- zinc blende AlN with Sc on 16.7% of the cation sites, stress-free, one quasi-random Al40Sc8N48 cell: DFT-PBEsol unit-cell dimension a 4.455 angstrom
- Zr-substituted anatase TiO2 (4 Zr on Ti sites per 8 formula units), one special quasirandom structure, stress-free, space group P21, axes of the ideal anatase cell ordered a ≤ b: r²SCAN+rVV10 (remark: not checked against measurements) length of lattice vector a 3.890 angstrom, unit-cell edge length b 3.890 angstrom, length of lattice vector c 10.142 angstrom, formula-unit volume 38.36 Å3, maximum deviation of the cell angles from 90° 0.6 deg
- layered hexagonal (held flat) AlN with Zn on 16.7% of the cation sites and Ti on 16.7% of the cation sites, stress-free, one quasi-random Al32Zn8Ti8N48 cell: DFT (r2SCAN) (remark: not checked against measurements) unit-cell dimension a 3.346 angstrom, unit-cell dimension along the c axis 4.248 angstrom
- Mg-Zr codoped zincblende AlN with 25% and 25% of the cations replaced, respectively, σ = 0, single SQS configuration, Al24Mg12Zr12N48: DFT-PBEsol (remark: not checked against measurements) unit-cell dimension a 4.605 angstrom
- polar orthorhombic ZrO2 whose cation sites are 3.12% La and 3.12% Ga, with 1.56% of the O sites vacant to compensate, σ = 0, single SQS configuration, Zr30LaGaO63: r²SCAN+rVV10 (remark: not checked against measurements) unit-cell dimension a 5.273 angstrom, cell parameter b 5.052 angstrom, unit-cell dimension along the c axis 5.103 angstrom
- Mg-Si codoped zincblende GaN with 16.7% and 16.7% of the cations replaced, respectively, σ = 0, single SQS configuration, Ga32Mg8Si8N48: r²SCAN+rVV10 (remark: not checked against measurements) unit-cell dimension a 4.461 angstrom
- wurtzite AlN with substitutional Mg (8.33% of cations) and substitutional O (8.33% of anions), σ = 0, single SQS configuration, Al44Mg4N44O4: r²SCAN+rVV10 (remark: not checked against measurements) unit-cell dimension a 3.119 angstrom, unit-cell dimension along the c axis 4.981 angstrom
- wz-AlN:Ga,Gd with 16.7% Ga and 16.7% Gd as percentages of all cation sites, σ = 0, single SQS configuration, Al32Ga8Gd8N48: hybrid DFT (HSE06) (remark: not checked against measurements) unit-cell dimension a 3.244 angstrom, unit-cell dimension along the c axis 5.138 angstrom
- layered hexagonal AlN co-doped with 16.7 cat% Mg and 8.33 cat% Ta, held flat, epitaxial constraint: wurtzite-phase (0001), biaxial strain -1%, single quasirandom configuration, Al36Mg8Ta4N48: DFT (LDA) (remark: not checked against measurements) unit-cell dimension a 3.132 angstrom, unit-cell dimension along the c axis 4.426 angstrom
- wurtzite Al0.83Sc0.17N with 4.17% La on the cation sublattice, σ = 0, single SQS configuration, Al38Sc8La2N48: r²SCAN+rVV10 (remark: not checked against measurements) unit-cell dimension a 3.212 angstrom, unit-cell dimension along the c axis 5.068 angstrom
- InNiLa (P-62m): DFT (r2SCAN) length of lattice vector a 7.596 angstrom, length of lattice vector c 4.030 angstrom [measured: a = 7.591, c = 4.05 Å]
- vacancy-compensated 12.5 cation% Y-doped ZrO2 in the polar Pca21 structure (3.12% of O sites vacant, dopants grouped on neighbouring cation sites), unstrained Zr28Y4O62 supercell: DFT (LDA) (remark: the polar phase is strongly distorted) unit-cell dimension a 5.194 angstrom, cell parameter b 5.062 angstrom, unit-cell dimension along the c axis 5.087 angstrom
- wurtzite Zn0.67Mg0.33O with Zr on 2.08% of the cation sites and compensating vacancies on 2.08% of the cation sites, stress-free, one quasi-random Zn30Mg16ZrO48 cell: hybrid DFT (HSE06) (remark: not checked against measurements) unit-cell dimension a 3.279 angstrom, unit-cell dimension along the c axis 5.126 angstrom
- wz-GaN:Be,Sn with 8.33% Be and 8.33% Sn as percentages of all cation sites, σ = 0, single SQS configuration, Ga40Be4Sn4N48: DFT (r2SCAN) (remark: not checked against measurements) unit-cell dimension a 3.184 angstrom, unit-cell dimension along the c axis 5.178 angstrom
- Pca2₁ HfO2 with 3.12% Ca on cation sites, compensated by vacancies on 1.56% of O sites, (001) film, -2% epitaxial strain, one Hf31CaO63 SQS supercell: DFT (LDA) (remark: not checked against measurements) unit-cell dimension a 5.082 angstrom, cell parameter b 4.881 angstrom, unit-cell dimension along the c axis 5.090 angstrom
- Ge-substituted anatase TiO2 (6 Ge on Ti sites per 8 formula units), single SQS, zero stress, space group C2/m, ideal anatase axes with a ≤ b: DFT-PBEsol (remark: not checked against measurements) length of lattice vector a 3.720 angstrom, unit-cell edge length b 3.733 angstrom, length of lattice vector c 9.288 angstrom, formula-unit volume 32.25 Å3, maximum deviation of the cell angles from 90° 0.1 deg
- sphalerite-structure GaN:Lu (33.3 at.% of cations), σ = 0, single SQS configuration, Ga32Lu16N48: DFT (LDA) (remark: not checked against measurements) unit-cell dimension a 4.647 angstrom
- Pca2₁ Hf0.5Zr0.5O2 with In on 3.12% and Ta on 3.12% of the cation sites, σ = 0, single SQS configuration, Hf15Zr15InTaO64: DFT-PBEsol (remark: not checked against measurements) unit-cell dimension a 5.243 angstrom, cell parameter b 5.032 angstrom, unit-cell dimension along the c axis 5.057 angstrom
- wz-ZnO:Li,Al with 25% Li and 25% Al as percentages of all cation sites, σ = 0, single SQS configuration, Zn24Li12Al12O48: DFT (LDA) (remark: not checked against measurements) unit-cell dimension a 3.123 angstrom, unit-cell dimension along the c axis 4.989 angstrom
- wz-Al0.67Sc0.33N:Zn,Si with 2.08% Zn and 2.08% Si as percentages of all cation sites, σ = 0, single SQS configuration, Al30Sc16SiZnN48: r²SCAN+rVV10 (remark: not checked against measurements) unit-cell dimension a 3.259 angstrom, unit-cell dimension along the c axis 5.002 angstrom
- wurtzite ZnO with Y on 8.33% of the cation sites and compensating vacancies on 4.17% of the cation sites, stress-free, one quasi-random Zn42Y4O48 cell: DFT-PBEsol (remark: not checked against measurements) unit-cell dimension a 3.240 angstrom, unit-cell dimension along the c axis 5.244 angstrom
- anatase TiO2 supercell of 16 formula units containing 1 substitutional Mg (Ti site) and 1 interstitial Mg, zero-stress geometry, most favorable configuration found, SG Pmm2, directions from the ideal anatase cell, a ≤ b: DFT (LDA) (remark: not checked against measurements) length of lattice vector a 3.776 angstrom, unit-cell edge length b 3.802 angstrom, length of lattice vector c 9.353 angstrom, formula-unit volume 33.57 Å3
- SrZrO3 in its perovskite form, film orientation (001), biaxial strain 0%, space group Pnma (No. 62), pseudocubic frame with a ≤ b: DFT-PBEsol (remark: not checked against measurements) length of lattice vector a 4.089 angstrom, unit-cell edge length b 4.089 angstrom, length of lattice vector c 4.092 angstrom, formula-unit volume 68.43 Å3, mean angle subtended at a shared anion by adjacent octahedral cations 155.0 deg, maximum deviation of the cell angles from 90° 0.6 deg
- Mg/Si co-doped rocksalt AlN with 12.5% Mg and 12.5% Si on the cation sites, σ = 0, single SQS configuration, Al36Mg6Si6N48: DFT-PBEsol (remark: not checked against measurements) unit-cell dimension a 4.055 angstrom